Calculated properties

r²SCAN predicts that CuNb4Sc (P4/mmm) (at the lattice parameters of ScZr4Cu) has a (ρλ)_c of 17.45 10⁻¹⁶ Ω m². optB86b-vdW gives Zr2TeS (Pmc21) a calculated bandgap energy of 0.00 eV. GGA-PBEsol predicts that Mo3As (Pm-3n) (remark: doubtful) has a density of states within about 0.2 eV of the Fermi energy of 0.651 states/eV per atom. HSE predicts that CdBeSeTe (P3m1) has a calculated direct gap Eg,dir of 1.292 eV. PBEsol+U gives scheelite VScO4 ((001) in-plane biaxial strain of -0.75%) a volume of 10.3 Å^3/atom. Experimentally, unstrained VScO4 (I41/amd) has a volume of 11.72 Å³/atom (diffraction). MACE-MPA-0 (machine-learned potential) gives NiPtRu2 (P4mm) a lowest zone-center optical phonon frequency (negative if imaginary) of 92.47 cm^-1. r²SCAN gives rhombohedral perovskite AlBiO3 a volume of 11.1 Å^3/atom. OFR2 predicts that Ta2Si3C5 (P3m1) has a volume of 11.9 Å^3/atom. DD-RSH-CAM predicts that Ge2STeSe2 (Cm) has a calculated direct gap Eg,dir of 2.108 eV. vdW-DF3-opt2 gives Zn6AuPd2 (P-62m) a density of states within about 0.2 eV of the Fermi energy of 0.305 states/eV per atom. GGA-PBEsol gives Pb6STe5 (C2/m) (remark: doubtful) a hole effective mass mh* harmonically averaged over directions of 0.111 m_0. GGA-PBEsol gives orthorhombic perovskite GaYO3 a bulk elastic modulus of 193 GPa.